DFT results

We ran TASK on rutile SnO2 and found that its theoretical widest gap near the Fermi level is 2.668 eV and its theoretical gap between filled and empty levels is 2.668 eV. As measured, it has an optical gap of 3.63 eV (powder, diffuse reflectance). We ran DFT (LDA) on TeP2O6F2 in P-3 and found that its theoretical widest gap near the Fermi level is 3.743 eV and its theoretical gap between filled and empty levels is 3.743 eV. We ran optB88-vdW on a neutral Ga vacancy (site 4 of 4) in Ga4Al4N7P in Pm (32-atom cell) (remark: doubtful: the moment doesn't fit the electron count, so bands are partly filled on this k-mesh) and found that its theoretical widest gap near the Fermi level is 0.833 eV and its theoretical gap between filled and empty levels is 0.000 eV. When a Mg_Zn center in ZnN6 in C2 (substitution level 1/6) is calculated with AM05, the theoretical widest gap near the Fermi level is 3.425 eV and the theoretical gap between filled and empty levels is 3.425 eV.